First-principles data

NaCsGeF6 (F-43m)
functional: PBEsol
lowest optical phonon frequency at Γ (imaginary shown as negative): 97.69 1/cm

hexagonal Ga2TeSe (P-6m2)
functional: PBE+D3(BJ)
K0: 29 GPa

cubic GaIn3N4 (P-43m)
functional: PBEsol
mass density: 6.785 g cm⁻³
mean nearest-neighbour (NN) spacing: 2.042 Å
cell parameter a: 4.864 Å
mean bond length between the In site and its 4 nearest neighbours: 2.154 Å

Ni2PClBr2, sheet, +3% uniaxial strain in its plane, at right angles to a shortest lattice vector
functional: RPBE
magnetic moment per atom: 0.18 μ_B/atom

TlInAsBr (Fmmm), +3% biaxial strain in the (001) plane, other dimensions held
functional: PBE
remark: doubtful
mean density of states in a window of roughly ±0.2 eV centred on EF: 0.138 states/eV per atom

trigonal SiC (P3m1), +2.4% biaxial strain in the (10-10) plane, other dimensions held
functional: PBEsol
static k value: 10.8
experiment: unstrained SiC (phase not stated, 6-layer polytype): static permittivity 9.7 (given for both 3C and 6H polytypes)

Ni (Fm-3m)
functional: PBEsol
mean density of states in a window of roughly ±0.2 eV centred on EF: 1.649 states/eV per atom
mean Fermi velocity ⟨vF⟩: 2.843 10⁵ m/s
spin polarisation near the Fermi level: -79.28 %
Hill shear modulus: 105.7 GPa
E_VRH: 274.5 GPa
elastic stiffness constant C11: 312.6 GPa
experiment: shear modulus 80 GPa, Young's modulus 207 GPa (bulk), C11 250 GPa (298 K)

Na4SnO3 (Cc), -0.8% biaxial strain in the (100) plane
functional: PBEsol
calculated lowest direct band-gap energy E_dir: 2.003 eV

orthorhombic FeCoPdNi (Pmmm)
functional: PBEsol
magnetic moment per atom: 1.39 μ_B/atom
experiment: Fe0.25Co0.25Ni0.25Pd0.25 (alloy, Fm-3m): saturation moment per atom 1.478 μB (magnetization isotherm at 50 K)

CaH2O2, two-dimensional (2D) nanosheet, +0.75% biaxial strain in its plane
functional: PBE
lowest optical phonon frequency at Γ (imaginary shown as negative): 230.8 1/cm

orthorhombic Li2BiNbO6 (Amm2), +1.5% uniaxial strain along [010]
functional: PBE
cell parameter a: 5.883 Å
cell length b: 6.878 Å
length of lattice vector c: 7.652 Å
mass density: 4.417 g cm⁻³
mean nearest-neighbour (NN) spacing: 1.938 Å
shortest Nb–X distance (X in the first shell): 1.789 Å

orthorhombic CoCuGe2 (Pmn2_1), +1% biaxial strain in the (100) plane, other dimensions held
functional: PBE
mean density of states in a window of roughly ±0.2 eV centred on EF: 0.411 states/eV per atom

ScAlO3 (R32)
functional: mBJ
calculated lowest direct band-gap energy E_dir: 5.857 eV

cubic Na3SbS4, -2% uniaxial strain along [111]
functional: rev-vdW-DF2
remark: doubtful: the differences between the cells may be largely numerical noise or rounding
cell volume per atom: 22.9 Å³/atom
experiment: unstrained Na3SbS4 (P-421c): volume 23.39 Å³/atom (diffraction)

rhombohedral K4ZnP2 (R-3m)
functional: PBE
lowest optical phonon frequency at Γ (imaginary shown as negative): 51.77 1/cm

rhombohedral Fe2Ni3 (R-3m)
functional: PBE
remark: doubtful: it includes the strain energy of another functional's geometry
E_form: 0.03 eV per atom

MgSiN2 (R3m)
functional: PET-OMat-S+D3(BJ) (machine-learned potential)
lowest optical phonon frequency at Γ (imaginary shown as negative): 201.6 1/cm

tetragonal Pb2SnGeF8 (P4mm)
functional: rVV10
cell volume per atom: 15.8 Å³/atom

monoclinic ZnSiN2 (P2_1/c), -1% biaxial strain in the (001) plane
functional: PBE
cell parameter a: 5.320 Å
cell length b: 6.209 Å
length of lattice vector c: 5.344 Å
mass density: 4.575 g cm⁻³
mean nearest-neighbour (NN) spacing: 1.813 Å
shortest Zn–X distance (X in the first shell): 1.973 Å

tetragonal LaScAl2O6 (I-42m)
functional: PBEsol
cell volume per atom: 10.1 Å³/atom

tetragonal PdPtZn2 (P4/mmm)
functional: PBE
cell parameter a: 3.144 Å
length of lattice vector c: 5.866 Å
mass density: 12.38 g cm⁻³
mean nearest-neighbour (NN) spacing: 2.663 Å

tetragonal ReGe2 (I4/mmm)
functional: optB86b-vdW
calculated E_gap: 0.00 eV

MgCd2ZnSe4 (Imm2)
functional: r²SCAN
E_form: -0.94 eV per atom

Sr3Co2O5Cl2 (I4/mmm), +2% biaxial strain in the (001) plane
functional: PBEsol
cell volume per atom: 14.7 Å³/atom
experiment: unstrained Sr3Co2O5Cl2 (I4/mmm): volume 15.06 Å³/atom (diffraction)

tetragonal TiVCd (I4mm)
functional: PBE
remark: doubtful: it includes the strain energy of another functional's geometry
E_form: 0.15 eV per atom

GaSe, two-dimensional (2D) nanosheet
functional: PBE
remark: without LO-TO splitting
highest phonon wavenumber at q = 0 (without LO–TO splitting): 294 1/cm

rhombohedral PtAu (R-3m)
functional: PET-MAD-S 1.6 (machine-learned potential)
Hill shear modulus: 35.24 GPa
E_VRH: 99.34 GPa
elastic stiffness constant C11: 267.5 GPa
elastic stiffness constant C12: 158.2 GPa
elastic stiffness constant C13: 146.0 GPa
elastic stiffness constant C33: 221.3 GPa

monoclinic HfZrTi2O8 (P2), +1.5% uniaxial strain along [010]
functional: r²SCAN
cell parameter a: 4.744 Å
cell length b: 5.720 Å
length of lattice vector c: 5.035 Å
mass density: 5.998 g cm⁻³
mean nearest-neighbour (NN) spacing: 1.917 Å
shortest Zr–X distance (X in the first shell): 2.043 Å

orthorhombic PtNiSi2 (Pmn2_1), +1.5% biaxial strain in the (010) plane
functional: PBEsol
mean density of states in a window of roughly ±0.2 eV centred on EF: 0.304 states/eV per atom
strain energy per atom: 4.457 meV atom⁻¹
mean biaxial stress (tension positive): 3.685 GPa

Mn3GeC (Pm-3m)
functional: revTPSS
magnetic moment per atom: 0.57 μ_B/atom

orthorhombic BaSrHfTiO6 (Pmm2)
functional: GW (G0W0@PBE)
calculated lowest direct band-gap energy E_dir: 4.333 eV

tetragonal Fe3Co2Ni (P4/mmm), +3% uniaxial strain along [001], other dimensions held
functional: LDA
largest on-site spin moment: 2.597 μ_B
strain energy per atom: 7.320 meV atom⁻¹
uniaxial stress (tension positive): 7.350 GPa